DFT results

LaSc3As4 [Cmmm] was studied in r²SCAN, where its atomic volume equals 22.9 Å³/atom.
cubic Co4FeW [F-43m] was studied in PET-OMat-S (machine-learned potential), where its atomic volume equals 11.6 Å³/atom.
Pd3Pt3Cu4 [P2/m] (1 + 1 superlattice) was studied in r²SCAN, where its atomic volume equals 13.8 Å³/atom.
Within LDA, scheelite zirconium germanate is found to have an atomic volume of 10.2 Å³/atom. In the lab, ZrGeO4 (I41/a) shows a volume of 10.41 Å³/atom (diffraction).
tetragonal Co2WNbTa2Ti2 [P-4m2] (2/2 SL) was studied in GGA-PBEsol, where its atomic volume equals 14.8 Å³/atom.
post-perovskite magnesium metagermanate [Cmcm] was studied in r²SCAN, where its atomic volume equals 9.1 Å³/atom. As measured, MgGeO3 (C2/c) has a volume of 10.88 Å³/atom (293 K, diffraction).
orthorhombic CdPb2Se3 [Immm] was studied in r²SCAN, where its atomic volume equals 27.3 Å³/atom.
rhombohedral ScRbSe2 [R3m] was studied in GGA-PBEsol, where its atomic volume equals 26.7 Å³/atom.
monoclinic TiGeO4 [P2_1] (2/2 SL) was studied in GGA-PBEsol, where its atomic volume equals 18.6 Å³/atom.
monoclinic Ir2SiGeP2 [Pm] (2/2 SL) was studied in r²SCAN, where its atomic volume equals 15.6 Å³/atom.
VCrN [P31m] (1 + 1 superlattice) was studied in PET-OMat-S (machine-learned potential), where its atomic volume equals 10.0 Å³/atom.
Within r²SCAN, monoclinic Al3CuAg2WMo [Pm] (2/2 SL) is found to have an atomic volume of 15.1 Å³/atom.
Within r²SCAN, TaRu2In [Fm-3m] is found to have an atomic volume of 15.8 Å³/atom.
Within r²SCAN, monoclinic Sn4RbCs3Sb4 [Cm] is found to have an atomic volume of 41.3 Å³/atom.
Within r²SCAN, tetragonal CrInFCl2 [P4/mmm] is found to have an atomic volume of 21.0 Å³/atom.
Within PET-OMat-S (machine-learned potential), LaZnGa2Ge [I4mm] is found to have an atomic volume of 20.7 Å³/atom.